Computed values

PET-OMAD-S (machine-learned potential) predicts that In2GaAs2Sb (Cm) has a volume per atom of 28.2 A^3/atom.

r2SCAN+rVV10 predicts that CCrTi (P4/nmm, #129) has a volume per atom of 10.8 A^3/atom.

HSE gives AuNd2Si2Zn (P-6m2, #187) (pressurized to 6 GPa) (remark: doubtful: the run may have ended in a false, metastable or unconverged electronic or spin state) a volume per atom of 21.2 A^3/atom.

HISS+SOC gives Ag2O4U (I4/mmm, #139) a volume per atom of 15.4 A^3/atom.

HSE predicts that Hf3Sc2Zn (P4/mmm, #123) has a volume per atom of 21.8 A^3/atom.

SG4 predicts that AgRbS4Sb2 (C2, #5) has a volume per atom of 30.3 A^3/atom.

r2SCAN+D3(BJ) gives AlCuTe2 (Pm, #6) (pressurized to 1.5 GPa) a volume per atom of 24.7 A^3/atom.

PET-OMAD-S (machine-learned potential) predicts that B2C2Mg (I4/mcm, #140) has a volume per atom of 9.0 A^3/atom.

r²SCAN predicts that TiV3C4 (Pm-3m) has a volume per atom of 9.2 A^3/atom.

r²SCAN predicts that I4InK2Na (P2/m, #10) (-0.75% axial strain in the [010] direction) has a volume per atom of 41.6 A^3/atom.

GGA-PBEsol gives As3Ga3InSb (Pm, #6) a volume per atom of 25.4 A^3/atom.

GGA-PBEsol predicts that YPd2Al (P63/mmc) (at 9 GPa) has a volume per atom of 17.1 A^3/atom.

GGA-PBEsol predicts that Sc2ZrPdPt2 (C2/c) (-1% biaxial strain in the (001) plane) has a volume per atom of 18.1 A^3/atom.

Stillinger-Weber (force field) predicts that wurtzite TeZn (P6_3mc, #186) has a volume per atom of 28.4 A^3/atom. As measured, TeZn (P63mc) has a volume of 27.59 Å³/atom (diffraction).

PET-OMAD-S (machine-learned potential) gives ordered Si0.4Ge0.6 (R3m, #160) a volume per atom of 21.5 A^3/atom.

PET-OMAD-S (machine-learned potential) gives ordered Rb0.75Na0.25I2 (Cm, #8) a volume per atom of 46.7 A^3/atom.